First-principles data

When wurtzite cadmium telluride (+3% shear, axes [11-20] and [1-100]) is calculated with mBEEF, the theoretical E_gap is 1.09 eV. In the lab, CdTe (P63mc) shows a band gap of 1.47 eV (film, UV-Vis absorption).
We ran r2SCAN meta-GGA on AlB3Sb4 (space group Cm) and found that its ΔEf is 0.31 eV atom⁻¹.